Crystal & Symmetry & System & observed & Method & Remark & Result \\
\hline
BaSrAl$_4$O$_8$ & P-31m & - & - & MACE-MPA-0 (machine-learned potential) & - & volume per atom 14 A^3/atom \\
AgTaNb$_2$W$_4$ & C2/m & - & - & DFT (PBEsol) & - & enthalpy of formation 0.2 eV per atom \\
Nb$_6$MoRh & Cmmm & - & - & DFT (PBEsol) & - & Debye temperature Θ$_D$ from the average sound velocity 379.2 K \\
ZrW$_2$S$_2$Se$_4$ & P-3m1 & - & - & rVV10 & - & volume per atom 22 A^3/atom \\
ScPdAu$_4$ & C2/m & - & - & PET-OMAD-S (machine-learned potential) & - & Hill shear modulus 44.10 GPa; VRH-averaged elastic modulus E 121.0 GPa; ν (Hill average) 0.371; speed of sound (longitudinal, polycrystalline) 3.724 km s⁻¹; polycrystalline shear wave velocity 1.685 km s⁻¹; Debye temperature Θ$_D$ from the average sound velocity 221.1 K \\
ZrAuInSn & Pmmm & - & - & PET-OMat-S (machine-learned potential) & - & enthalpy of formation -0.4 eV per atom \\
Ca$_3$NF$_3$ & Pm-3m & - & - & PET-OMAD-S (machine-learned potential) & - & speed of sound (longitudinal, polycrystalline) 7.341 km s⁻¹; polycrystalline shear wave velocity 4.569 km s⁻¹; Debye temperature Θ$_D$ from the average sound velocity 603.2 K \\
ScSbSe & P4/nmm & - & - & r2SCAN meta-GGA & - & cell parameter a 3.856 Å; c 9.827 Å; ρ 5.584 g/cm³; mean nearest-neighbor separation 2.803 Å; average distance from Sb to its 5 nearest neighbors 2.975 Å \\
TlAsS2 & R3m & - & - & HSE06 hybrid DFT & without LO-TO splitting & top zone-centre optical mode 285 cm⁻¹ \\
ScGaAlN$_3$ & I4mm & under 16 GPa & - & DD-RSH-CAM & - & calculated lowest direct bandgap 2.043 eV \\
ZnCd2S3 & Cmc21 & - & - & HSEsol & - & calculated bandgap 2.4 eV \\
Ag$_2$SI$_4$ & I4/m & - & - & optB88-vdW & - & Debye temperature Θ$_D$ from the average sound velocity 125.8 K \\
iron monoaluminide (FeAl) & Imma & - & - & r2SCAN meta-GGA & - & min. optical phonon freq. at Γ (imag. as negative) 115.9 cm⁻¹ \\
marcasite-type iron diselenide & - & under 2 GPa & - & HSE06 hybrid DFT & - & calculated lowest direct bandgap 2.222 eV \\
Au2PdSn & R3m & on the lattice of Au2CuSn & - & r2SCAN meta-GGA & - & mean nearest-neighbor separation 2.661 Å; ⟨d$_{NN}$⟩ (Pd site, 7-fold coordination) 2.673 Å \\
MgZnPbSnS$_4$ & P2/m & - & - & rMS-RPBEl & doubtful: it includes the strain energy of another functional's geometry & enthalpy of mixing ΔH$_{mix}$ from the P2/m end members Mg$_2$PbSnS$_4$ and Zn$_2$PbSnS$_4$ 5.806 meV atom⁻¹ \\
Mg4SiGeO8 & P3m1 & - & - & r2SCAN meta-GGA & - & direction-averaged hole mass m$_h$ (harmonic mean) 3.886 mₑ; frequency of the highest optical mode at Γ in the computed cell 952.6 cm⁻¹; enthalpy of mixing ΔH$_{mix}$ from the P-3m1 end members Mg$_2$SiO$_4$ and Mg$_2$GeO$_4$ 1.206 meV atom⁻¹ \\
HgZrPd & P4/nmm & - & - & rMS-RPBEl & doubtful: it includes the strain energy of another functional's geometry & enthalpy of formation -0.4 eV per atom \\
RbRhSe$_2$ & R-3m & - & - & revTPSS & - & CBM effective mass 0.29 mₑ \\
tetragonal strontium molybdate & - & - & volume 14.64 Å³/atom (298 K, diffraction) & DFT (PBEsol) & - & volume per atom 14 A^3/atom \\
Hf$_2$ZrTi$_3$N$_6$ & C2/m & -1.6% uniaxial strain parallel to [100] & - & HSE06 hybrid DFT & - & calculated bandgap 0.0 eV \\
wolframite-type indium vanadate & - & (001) plane strained biaxially by -1.5% & unstrained InVO4 (Cmcm): volume 13.53 Å³/atom (diffraction) & DFT (PBEsol) & - & volume per atom 11 A^3/atom \\
As$_4$Se$_5$ & P2$_1$/m & - & - & HSE06+D3(BJ) & - & volume per atom 26 A^3/atom \\
Pb6S5 & C2/m & - & - & r2SCAN+SOC & - & average DOS within approximately ±0.4 eV of the Fermi level 0.316 states/eV per atom \\
K$_2$AlO$_2$F & P-3m1 & - & - & HSE06 hybrid DFT & doubtful & direction-averaged hole mass m$_h$ (harmonic mean) 4.696 mₑ \\
Ta$_2$Pd & P4/nmm & - & - & HISS+SOC & - & volume per atom 17 A^3/atom \\
Sc$_2$InN & R-3m & - & - & HISS & - & volume per atom 17 A^3/atom \\
BaMg$_4$Ga$_2$Si & P4/mmm & - & - & r2SCAN+SOC & - & volume per atom 24 A^3/atom \\
Ca$_4$Si$_2$Se$_7$S & Pm & under biaxial strain of +1.6% in the (100) plane, other dimensions fixed & - & r2SCAN meta-GGA & - & orientationally averaged electronic relative permittivity ε$_r$,∞ 5.238; orientationally averaged refractive index in the long-wavelength limit 2.289 \\
BaCdOSe & P63mc & +0.75% biaxial strain in the (0001) plane & - & r2SCAN meta-GGA & - & volume per atom 26 A^3/atom \\
Y$_2$NiIn & P4/mmm & - & - & DFT (PBEsol) & doubtful & Fermi-surface average of v$_F$ 4.121 10⁵ m/s \\
VNbC$_2$ & I4$_1$/amd & at the lattice parameters of TaNbC$_2$ & - & DFT-LDA & - & calculated bandgap 0.0 eV \\